[rVV10] Y₂O₂BrI (space group P4mm) (remark: without LO-TO splitting): ω_max(Γ) = 513 cm^-1
[PBEsol] Mg₃Nb₂ (space group R3̄m) (remark: without LO-TO splitting): ω_max(Γ) = 262 cm^-1
[vdW-DF3-opt2] KIrTe₂ (space group P6₃/mmc) (remark: without LO-TO splitting): ω_max(Γ) = 178 cm^-1
[PBEsol] BaSr2Tl3S3Cl3 (space group Cm), +2% biaxial strain in the (001) plane (remark: without LO-TO splitting): ω_max(Γ) = 209 cm^-1
[PBEsol] Sc₂InAlN₄ (space group R3m) (remark: without LO-TO splitting): ω_max(Γ) = 675 cm^-1
[r²SCAN] Cd₄PbS₃Te₂ (space group R3m), on the lattice of Cd4HgS3Te2 (remark: without LO-TO splitting): ω_max(Γ) = 309 cm^-1
[PBEsol] SrPt2Cd3 (space group P6/mmm) (remark: without LO-TO splitting): ω_max(Γ) = 207 cm^-1
[PET-OMat-S (machine-learned potential)] IrCuSn₄ (space group P4/mmm) (remark: without LO-TO splitting): ω_max(Γ) = 160 cm^-1
[r²SCAN] In₄Sb₃Bi (space group P4̄3m) (remark: doubtful: differences from other cells or methods may come from unequal k-meshes, smearings or other settings; without LO-TO splitting): ω_max(Γ) = 168 cm^-1
[r²SCAN] alpha-cristobalite SiO₂, +1% biaxial strain in the (110) plane (remark: without LO-TO splitting): ω_max(Γ) = 1204 cm^-1; vs lab value: unstrained SiO2 (P41212): highest zone-centre phonon 1196 cm⁻¹ (powder, infrared spectroscopy)
[PBEsol] BeAg₂PbSe₄ (space group I4̄) (remark: without LO-TO splitting): ω_max(Γ) = 469 cm^-1
[PBEsol] Ca₃STe₂ (space group P3̄m1) (remark: without LO-TO splitting): ω_max(Γ) = 254 cm^-1
[r²SCAN] LiY2AuO2Te2 (space group P-4m2), +0.8% uniaxial strain along [100] (remark: without LO-TO splitting): ω_max(Γ) = 469 cm^-1
[r²SCAN] MgCd₂Be₂Te₅ (space group I4̄m2) (remark: without LO-TO splitting): ω_max(Γ) = 458 cm^-1
[r²SCAN] SrO (space group P6₃/mmc) (remark: without LO-TO splitting): ω_max(Γ) = 323 cm^-1; vs lab value: SrO (Fm-3m): highest zone-centre phonon 224 cm⁻¹
[r²SCAN] RbTaSCl₄ (space group C2), -1% biaxial strain in the (010) plane (remark: without LO-TO splitting): ω_max(Γ) = 501 cm^-1